G0W0 from r2SCAN gives Si2B3O6N in R32 a calculated smallest direct gap from G0W0 with spin-orbit coupling of 8.41 eV and a calculated difference between the direct and fundamental band gaps (G0W0+SOC) of 0.18 eV.
DFT (r2SCAN) gives Ti2B2C in P63/mmc (spin-orbit: if heavy) a ρph(300 K) along the best-conducting direction (r2SCAN, SOC-corrected where applicable) of 7.45 uOhm cm, a resistivity along the most resistive direction divided by that along the least resistive (r²SCAN, any spin-orbit correction included) of 1.33, a Ziman resistivity ρe-ph at T = 77 K (r²SCAN plus SOC correction, if any) of 0.24 uOhm cm, a phonon-limited TCR at 300 K (r2SCAN, including any SOC correction) of 0.554 % per K, a Drude momentum relaxation time of electrons at 300 K in r2SCAN, with any spin-orbit coupling correction included of 49.7 fs and a ħω_p (r2SCAN, incl. any SOC correction) of 3.32 eV.
hybrid DFT (HSE06) gives Zn4HgRb16P8 in R-3m a magnetic moment per atom of 0.00 Bohr magnetons per atom.
Boltzmann equation in r2SCAN+U predicts that VCa4O5 in I4/m (temperature: 300) (remark: without scattering by spins) has a Tr(κph)/3 at 300 K from the phonon Boltzmann equation at the r2SCAN+U level of 17.12 W m⁻¹ K⁻¹, a lowest directional κL at 300 K (r2SCAN+U, phonon BTE) of 16.95 W m⁻¹ K⁻¹ and a ratio of κph along the most conductive direction to that along the least conductive (300 K, Boltzmann equation, r²SCAN+U) of 1.03.
DFT (r2SCAN) gives the (2 2 -1) facet of BeZn2Te3 in Cc a surface energy per unit area of 0.48 J m-2.
r2SCAN+rVV10 gives Mg3GeSb4B4F34 in P1 a formation enthalpy of -2.98 eV per atom.
r2SCAN, from the optical spectrum gives Sc3S4 in I4/mmm a conduction-electron plasma energy of 3.65 eV.
perturbation theory (r2SCAN) predicts that Au3AsS3 in P-3m1 has an ε∞ used in AMSET of 5.7.
r2SCAN+rVV10 predicts that the (0 1 0) facet of Sc3As2S in Immm has an electron work function of 3.41 eV.
r2SCAN+rVV10 gives the (10-13) facet of WZ AlAs a surface energy per unit area of 1.09 J m-2.
DFT (r2SCAN) predicts that the (001) surface of Ca5Hg6O11 in Cmcm has a VBM depth below vacuum of 5.85 eV.
DFT (r2SCAN) gives SnCs4O4 in P-43n a magnetic moment per atom of 0.00 Bohr magnetons per atom.
DFT (r2SCAN) gives Be2SiO4 in I-4 a volumetric mass density of 3.07 g/cm³, a formation energy with respect to competing phases of 109 meV atom⁻¹ and a cohesive energy of 6.28 eV per atom. Measurements on Be2SiO4 (phenakite, R-3) find a density of 3 g/cm³ (natural, approximate).
DFT (r2SCAN) gives GaLaAs2 in Cmc2_1 a volumetric mass density of 5.53 g/cm³, a formation energy with respect to competing phases of 225 meV atom⁻¹ and a cohesive energy of 4.05 eV per atom.
r2SCAN+rVV10 gives ordered Sb2Te0.5Se2.5 in P2_1 a magnetic moment per atom of 0.00 Bohr magnetons per atom.
G0W0 from r2SCAN gives SnF3 in R-3c a G0W0 band narrowing at the Fermi level (r2SCAN starting point) of 1 %, a width of the occupied bands in r²SCAN-based single-shot GW of 3.46 eV and a G0W0 quasiparticle weight at the Fermi level (r2SCAN starting point) of 0.59.
DFT (r2SCAN) gives GaMg9O8 in P-3m1 a magnetic moment per atom of 0.00 Bohr magnetons per atom.
Meep, on r2SCAN with the gap of HSE06 gives AuO in P2_1/c a polarization extinction ratio (PER) of the wire grid at 193 nm of 36.1 dB and a wire grid polarizer transmission (193 nm) of 28 %.
DFT (r2SCAN) predicts that Co4Fe2MnHf in I4/mmm has a formation enthalpy of -0.26 eV per atom.
DFT (r2SCAN) gives Ti8C5 in R-3m a magnetic moment per atom of 0.00 Bohr magnetons per atom.
DFT (r2SCAN) gives cubic SiP2 a compression modulus of 120 GPa. Experiment gives SiP2 (phase not stated) a bulk modulus of 128.4 GPa (298 K).
DFT (r2SCAN) predicts that HfFe2Si in Fm-3m has a modulus of rigidity of 137 GPa and a modulus of elasticity of 343 GPa.
r2SCAN+U predicts that MnNiO3 in Pnma has a calculated minimum direct band gap of 1.23 eV. Measurements on MnNiO3 (rhombohedral, R-3) find a band gap of 2.2 eV (nanostructure, UV-visible absorption).
DFT (r2SCAN) predicts that Sn3ZrO8 in P2/c has a compression modulus of 192 GPa.